{"compound": "VAs2 (vanadium arsenide)", "space_group": "I4/mcm", "method": "DFT (r2SCAN)", "V/N [Å³/atom]": 16.3}
{"compound": "KBiO3", "space_group": "R-3", "method": "the study of doping limits (r2SCAN, against HSE06's band edges)", "lowest Fermi level attainable by p-type doping, referenced to the VBM [eV]": 1.91, "n-type doping limit below the conduction band minimum [eV]": -1.51}
{"compound": "Y-Hf-W-Re compound YHf2WRe5", "space_group": "Cmcm", "system": "(001)-oriented surface", "method": "DFT (r2SCAN)", "surface formation energy [J m-2]": 2.88}
{"compound": "orthorhombic CrLaO3", "method": "DFT (r2SCAN)", "largest local moment [μB]": 2.33, "magnetization [T]": 0.00, "energy by which FM order is favored over the best competing order [meV per magnetic atom]": -80, "expt.": "ordered moment 2.8 μB (powder, for Cr, neutron diffraction)"}
{"compound": "Zr2PdPt6Au", "space_group": "C2/m", "system": "(001) surface", "method": "DFT-PBEsol", "surface formation energy [J m-2]": 1.30}
{"compound": "Hf2SbN(0001) surface", "space_group": "P63/mmc", "method": "DFT (r2SCAN)", "surface formation energy [J m-2]": 1.03}
{"compound": "Ba4Ir6O19 (barium iridium oxide)", "space_group": "I23", "method": "hybrid DFT (HSE06)", "theoretical direct band gap [eV]": 0.95}
{"compound": "NaCa3CoO6 (sodium calcium cobalt oxide)", "space_group": "C2", "method": "DFT (r2SCAN)", "V/N [Å³/atom]": 13.4}